Compound, Space group, System, Functional, Remark, Mean atomic volume [Å³ per atom], measured
Fe5Co6Ga, Cmmm, -, HSEsol, -, 11.3, -
MoPt4Ni3, I4/mmm, under 1.5 GPa, r²SCAN, -, 13.5, -
SrNi2P2, I4/mmm, (110) in-plane biaxial strain of +1.2%, HSE06, -, 16.9, -
Ti4CoCu8Al3, P4/mmm, (001) in-plane biaxial strain of -1.6%, r²SCAN, doubtful, 13.2, -
LuGaO3, Pm-3m, -, vdW-DF-C09, -, 10.9, -
TlCrIO6, C2, parallel spin alignment, r²SCAN, -, 15.4, -
Mg2V3O8, C2/m, -3% biaxial strain in the (001) plane, MACE-MPA-0 (machine-learned potential), -, 11.1, -
Sr2Nb2O7, Cmc21, uniaxial strain ε = -1.6% along [001], PET-OMat-S (machine-learned potential), -, 14.4, unstrained Sr2Nb2O7 (Cmc21): volume 13.58 Å³/atom (diffraction)
BaCaZn2, R3m, -, GGA-PBEsol, -, 31.9, -
TiCo4Al3, I4/mmm, under 6 GPa, PET-OMat-S (machine-learned potential), -, 11.6, -
Bi2GeTe4, I-4m2, -, PET-OMAD-S (machine-learned potential), -, 32.3, Bi2GeTe4 (R-3m): volume 29.61 Å³/atom (diffraction)
V2MoAl, P42/mmc, -, r²SCAN, -, 14.2, -
In7GaSb8, P-4m2, -1.6% uniaxial strain along [110], GGA-PBEsol, -, 33.8, -
Hg3GeO4, P1, (100) in-plane biaxial strain of +1.5%, MACE-MPA-0+D3(BJ) (machine-learned potential), -, 18.3, -
HfSi6CGe6, Cm, -, PET-OMAD-S (machine-learned potential), -, 18.9, -
GePbC, Ima2, under 9 GPa, WC, -, 17.9, -
MoAu4, I4/m, -, vdW-DF2, -, 19.5, -
Y3Pt2Ni3, P-62m, -, r²SCAN, -, 18.4, -
CaIn2O4, Fd-3m, -, r²SCAN, -, 14.4, -
σ-Ta2Al, P42/mnm, +2.4% biaxial strain in the (110) plane, PET-OMAD-S (machine-learned potential), -, 17.2, -
CaV2O6, P-31m, -, GGA-PBEsol, -, 11.6, -
Pb6SiO8, F-43m, -, r²SCAN, -, 20.1, -
V2Mo2Se3Te5, Cm, at 8 GPa, rev-vdW-DF2, -, 20.4, -
RuCrSb2, Pmc21, spins parallel, GGA-PBEsol, -, 18.4, -